Simulation summary

1. C<sub>16</sub>H<sub>8</sub>Br<sub>2</sub>As<sub>2</sub>O<sub>2</sub> (space group P2<sub>1</sub>/c): MACE-MPA-0+D3(BJ) (machine-learned potential) (remark: doubtful: the cells may differ in a second way, such as a distortion that only some of them made, so their differences needn't come from the stated change) wavenumber of the lowest-lying optical phonon at the Brillouin zone centre (negative if imaginary) 27.91 cm^-1
2. C<sub>6</sub>H<sub>7</sub>FO<sub>3</sub> (space group P1): r2SCAN+rVV10 electron band mass 1.78 m0
3. Pd7 V1 (space group I4/mmm): PBEsol mean atomic volume 14.3 Å3/atom
4. Hf1 Si4 Ti5 (space group P4/m): r2SCAN DOS within ~0.2 eV of E<sub>F</sub> 0.727 states/eV per atom
5. Fe3Ge (space group Fm-3m), +2% biaxial strain in the (110) plane, other dimensions held: PBEsol net magnetization 1.35 μB per atom; vs experiment: unstrained Fe3Ge (Fm-3m): saturation moment per atom 1.323 μB (saturation magnetisation)
6. SrPd2SnP (space group I4mm), +2.4% biaxial strain in the (001) plane, other dimensions held: r2SCAN ⟨d<sub>NN</sub>⟩ 2.707 Å, shortest Sn–X distance (X in the first shell) 2.708 Å, longest Sn–neighbour distance in the first coordination sphere 2.721 Å
7. Mg1 S2 Zn1 (space group P3m1): rMS-RPBEl mean atomic volume 21.8 Å3/atom
8. CaPb2Te3 (space group Immm), +1% uniaxial strain along [010]: PET-OMat-S (machine-learned potential) mean atomic volume 35.0 Å3/atom